Computed values

cubic Mg14Ag13 in Pm-3m; DFT (r2SCAN); magnetic moment 0.00 μB/atom
C14 Laves phase BaMg2; revTPSS; volume 33.0 Å³/atom [measured: volume = 34.04 Å³/atom (293 K, diffraction)]
BeTe in F-43m, (110) surface; r2SCAN+rVV10; surface energy 0.59 J/m2
hexagonal Sr16Pd19Zn12B in P-6m2, NM calculation; DFT (r2SCAN); formation energy -0.56 eV/atom
monoclinic Y2Zr2N3 in C2/m; DFT (PBEsol); formation energy -1.65 eV/atom
Bi4GeSe7 in P-3m1; HSE06+D3; computed band gap 0.62 eV
tetragonal AgCdGaTe3(110) surface in I-42d, against: water; r2SCAN+rVV10; semilocal ionisation energy 5.19 eV; semilocal electron affinity 4.32 eV
monoclinic Mg4Mo2O9 in C2/c; r2SCAN+rVV10; largest atomic moment 0.48 μB; magnetisation 0.15 T; lead of parallel spins over the best other order 2 meV per magnetic atom
orthorhombic LiNi2F5 in Cmcm; DFT (r2SCAN); mean surface energy of the equilibrium shape 0.529 J/m²; share of the equilibrium shape on its main form of face 49 %; flatness of the equilibrium shape 1.32; elongation of the equilibrium shape 1.09; sphericity of the equilibrium shape 0.87; formation energy of a 5 nm particle -2.368 eV per atom
rhombohedral FePdF6 in R-3; r2SCAN+U (remark: the magnetic order is undecided); largest atomic moment 3.99 μB; magnetisation 0.46 T
hexagonal Hf4AlC2N in P63mc; DFT (r2SCAN); magnetic moment 0.00 μB/atom
monoclinic PdSnSe2(100) surface in C2/m; r2SCAN+rVV10; work function 4.83 eV
triclinic ordered Ga1.75Al0.25Si2O7 in P1; DFT (r2SCAN); density 4.12 g/cm³; energy above competing phases 34 meV/atom; cohesive energy 5.82 eV/atom
tetragonal DyPdAuSi2 in I-4m2; DFT (r2SCAN); energy of the cheapest swap of two unlike atoms 0.01 eV
monoclinic ordered Sr0.5Ca0.5O2 in C2/m; DFT (r2SCAN); volume 13.0 Å³/atom
cubic KAlO2; hybrid DFT (HSE06); computed band gap 4.59 eV
orthorhombic Cu2GaTe3 in Imm2; r2SCAN+rVV10; magnetic moment 0.00 μB/atom
MgRh6Si4 in P-6m2; DFT (r2SCAN); formation energy -0.85 eV/atom
Zr5Te in C2/m, (001) surface; DFT (r2SCAN); surface energy 1.03 J/m2
rhombohedral Bi6MoO12 in R-3; DFT (r2SCAN); density 8.75 g/cm³; energy above competing phases 31 meV/atom; cohesive energy 4.29 eV/atom
Cu3AsSe2S2 in C2, neutral Cu vacancy, Cu-rich; DFT (r2SCAN); formation energy 0.49 eV
orthorhombic ErNiIr in Imma; DFT (r2SCAN) (remark: 4f levels left out); computed band gap 0.00 eV
tetragonal Pd2CuIn(112) surface in I4/mmm; DFT (r2SCAN); work function 4.61 eV
Hg4Cd6SnSe12 in P-42m; hybrid DFT (HSE06); computed band gap 1.08 eV